{"compound": "CdI2-type NiO₂", "system": "Ir_{Ni} center, substitution level 1/9", "method": "revTPSS", "calculated widest gap near the Fermi level [eV]": 0.326, "calculated gap between filled and empty levels [eV]": 0.000}
{"compound": "ordered K₁.₅Na₀.₅AuSb", "space_group": "Pm", "system": "Hg_{Au} center, substitution level 1/8", "method": "GGA-PBEsol", "calculated widest gap near the Fermi level [eV]": 0.400, "calculated gap between filled and empty levels [eV]": 0.000}
{"compound": "Na₂BaSiSe₄", "space_group": "I-42m", "method": "HSE03", "calculated widest gap near the Fermi level [eV]": 2.967, "calculated gap between filled and empty levels [eV]": 2.967}
{"compound": "brownmillerite Sr₂In₂O₅", "space_group": "Ima2", "method": "GW (G0W0@r2SCAN)", "calculated widest gap near the Fermi level [eV]": 2.106, "calculated gap between filled and empty levels [eV]": 2.106}
{"compound": "CdZn₆Se₇", "space_group": "R3m", "system": "V_{Zn}⁰ center (site 3 of 6), 42-atom supercell", "method": "GGA-PBEsol", "calculated widest gap near the Fermi level [eV]": 0.792, "calculated gap between filled and empty levels [eV]": 0.000}
{"compound": "Hg₂Zn₅S₄Se₃", "space_group": "Cm", "system": "V_{S}⁰ center (site 2 of 4), 42-atom supercell", "method": "PBE0", "calculated widest gap near the Fermi level [eV]": 1.511, "calculated gap between filled and empty levels [eV]": 1.511}
{"compound": "ordered Sn₀.₁₂₅Ge₀.₂₅Si₀.₆₂₅", "space_group": "Pm", "method": "HSE", "calculated widest gap near the Fermi level [eV]": 0.630, "calculated gap between filled and empty levels [eV]": 0.630}
{"compound": "RaCo₂F₆", "space_group": "P-31m", "method": "HSEsol", "remark": "doubtful", "calculated widest gap near the Fermi level [eV]": 4.799}
{"compound": "Ca₂SnS₄", "space_group": "Pbam", "method": "evGW0@r2SCAN", "calculated widest gap near the Fermi level [eV]": 2.020, "calculated gap between filled and empty levels [eV]": 2.020, "lab value": "Ca2SnS4 (orthorhombic): band gap 2.32 eV"}
{"compound": "ST12 Ge", "method": "r2SCAN0", "calculated widest gap near the Fermi level [eV]": 1.526, "calculated gap between filled and empty levels [eV]": 1.526}
{"compound": "YCrO₄F", "space_group": "C2/m", "system": "S_{O} center (site 1 of 3), substitution level 1/16", "method": "HISS", "calculated widest gap near the Fermi level [eV]": 3.265, "calculated gap between filled and empty levels [eV]": 3.265}
{"compound": "boron disulfide (BS2)", "space_group": "P2_1/c", "system": "Zn substitutional on B (site 2 of 2), 1 in every 8 substituted", "method": "DSH", "calculated widest gap near the Fermi level [eV]": 2.251, "calculated gap between filled and empty levels [eV]": 1.460, "net spin moment of the cell [μB]": 1, "largest spin moment on one atom [μB]": 0.312}
{"compound": "rock-salt MgSe", "method": "evGW0@r2SCAN", "calculated widest gap near the Fermi level [eV]": 2.925, "calculated gap between filled and empty levels [eV]": 2.925, "lab value": "MgSe (zinc blende, F-43m): band gap 4.05 eV (300 K)"}
{"compound": "ZnN₆", "space_group": "C2", "system": "V_{N}⁰ center (site 6 of 8), 42-atom supercell", "method": "HSE", "calculated widest gap near the Fermi level [eV]": 2.452, "calculated gap between filled and empty levels [eV]": 2.452, "net spin moment of the cell [μB]": 1, "largest spin moment on one atom [μB]": 0.203}
{"compound": "ordered In₀.₃₇₅Ga₀.₆₂₅P₀.₈₇₅As₀.₁₂₅", "space_group": "Pmm2", "system": "V_{In}⁰ center (site 1 of 3), 32-atom supercell", "method": "B3PW91", "remark": "doubtful: the moment doesn't fit the electron count, so bands are partly filled on this k-mesh", "calculated widest gap near the Fermi level [eV]": 0.772, "calculated gap between filled and empty levels [eV]": 0.000, "net spin moment of the cell [μB]": 0.749, "largest spin moment on one atom [μB]": 0.065}
{"compound": "ordered Cd₀.₄Zn₀.₆S₀.₆Se₀.₄", "space_group": "Cm", "system": "Cd_{Zn}⁰ center (site 1 of 3), 30-atom supercell", "method": "HSE", "calculated widest gap near the Fermi level [eV]": 1.737, "calculated gap between filled and empty levels [eV]": 1.737}
{"compound": "ThPdPb", "space_group": "F-43m", "system": "V_{Pd}⁰ center, 24-atom supercell", "method": "mTASK", "calculated widest gap near the Fermi level [eV]": 0.254, "calculated gap between filled and empty levels [eV]": 0.254}
{"compound": "Sr₂TeBr₂", "space_group": "R-3m", "system": "Br_{Te}⁰ center, 35-atom supercell", "method": "BLYP+D3", "calculated widest gap near the Fermi level [eV]": 3.433, "calculated gap between filled and empty levels [eV]": 0.000}
{"compound": "KHBrI", "space_group": "Pm", "method": "evGW0@PBEsol", "calculated widest gap near the Fermi level [eV]": 6.311, "calculated gap between filled and empty levels [eV]": 6.311}
{"compound": "BaZrO₃", "space_group": "I4/mcm", "method": "LDA", "calculated widest gap near the Fermi level [eV]": 3.114, "calculated gap between filled and empty levels [eV]": 3.114, "lab value": "BaZrO3 (perovskite, Pm-3m): band gap 5.0 eV (powder, optical spectroscopy)"}
{"compound": "MgCd3S2Se2", "space_group": "Amm2", "system": "neutral S vacancy (next to 4 Cd), 32-atom cell", "method": "HSE", "calculated widest gap near the Fermi level [eV]": 2.210, "calculated gap between filled and empty levels [eV]": 2.210}
{"compound": "FrCoBr3", "space_group": "P63/mmc", "system": "neutral Co vacancy, 30-atom cell", "method": "HSE", "remark": "doubtful", "calculated widest gap near the Fermi level [eV]": 0.615}
{"compound": "ordered MgSn₀.₅Si₀.₅P₂", "space_group": "I-4", "system": "Ga_{Sn} center, substitution level 1/8", "method": "GGA-PBEsol", "calculated widest gap near the Fermi level [eV]": 1.540, "calculated gap between filled and empty levels [eV]": 0.000}
{"compound": "Ag₄TeO₄S", "space_group": "P2₁3", "system": "P_{S} center, substitution level 1/4", "method": "HSE", "remark": "doubtful: the cell isn't fully relaxed", "calculated widest gap near the Fermi level [eV]": 1.323, "calculated gap between filled and empty levels [eV]": 0.000}